DFT results

We ran PET-OMat-S (machine-learned potential) on Ti4Bi2Sb5As (space group Amm2) (-2.4% biaxial strain in the (010) plane) and found that its softest optical mode frequency at q = 0 (negative if unstable) is 65.30 cm⁻¹.
We ran DFT (r2SCAN) on CoPt2Ni (space group P2/m) (-1.2% biaxial strain in the (001) plane) and found that its longest Pt–neighbour distance in the first coordination sphere is 2.703 Å and its strain component in the direction normal to (001) is 0.789 %.
When orthorhombic Ba2La2NaAgS6 (space group Amm2) is calculated with hybrid DFT (HSE06), the calculated band-gap energy is 2.84 eV.
When keutschite (AgCu2AsS4) is calculated with HISS, the electron effective mass m* is 0.24 m_0.
In experiments on AlSb (F-43m), the volume is 28.86 Å³/atom (diffraction). When tetragonal AlSb (space group P42/mnm) is calculated with PET-MAD-S 1.6+D3(BJ) (machine-learned potential), the V/N is 30.4 A^3/atom.
When orthorhombic K2Li2SnTe4 (space group Fmm2) (+1.2% (001) biaxial strain) is calculated with DFT (r2SCAN), the longest Sn–neighbour distance in the first coordination sphere is 2.787 Å and the strain component in the direction normal to (001) is -0.378 %.
When monoclinic Cd2I3Cl3 (space group C2) is calculated with DD-PBE0, the calculated band-gap energy is 4.61 eV.
We ran PET-OMAD-S (machine-learned potential) on hexagonal Zr2TiN (space group P63/mmc) and found that its V/N is 16.4 A^3/atom.
We ran DFT-PBEsol on trigonal Pd9Al2Cd (space group P-3m1) (remark: without LO-TO splitting) and found that its highest Γ-point phonon frequency is 239 cm⁻¹.
When tetragonal MgTaPt2 (space group P4/mmm) is calculated with DFT-PBEsol, the softest optical mode frequency at q = 0 (negative if unstable) is 90.61 cm⁻¹, the ab-plane electron-phonon resistivity at 300 K is 10.13 μΩ·cm, the phonon-limited resistivity along the c axis at 300 K is 7.272 μΩ·cm, the λ_e-ph is 0.248 and the electronic mean free path at T = 300 K is 17.13 nm.
We ran DFT (r2SCAN) on InGaSb2 (space group C222) and found that its ΔE_f is 0.02 eV per atom.
We ran DFT-PBEsol on tetragonal MgY2Cu (space group P4mm) (remark: without LO-TO splitting) and found that its highest Γ-point phonon frequency is 222 cm⁻¹.
We ran HISS on ScCu5 (space group F-43m) and found that its electronic DOS in a window of about ±0.2 eV centered on the Fermi energy is 0.453 states/eV per atom.
When tetragonal RbNa2H2F (space group I4/mmm) is calculated with DD-RSH-CAM, the calculated smallest direct gap is 6.941 eV.
When rhombohedral InGa4N2As3 (space group R3m) (under an applied pressure of 3 GPa) is calculated with r²SCAN+D3(BJ), the V/N is 18.1 A^3/atom.
When BeS (F-43m) is measured, the band gap is 5.5 eV. We ran optPBE-vdW on zinc blende BeS and found that its calculated band-gap energy is 3.33 eV.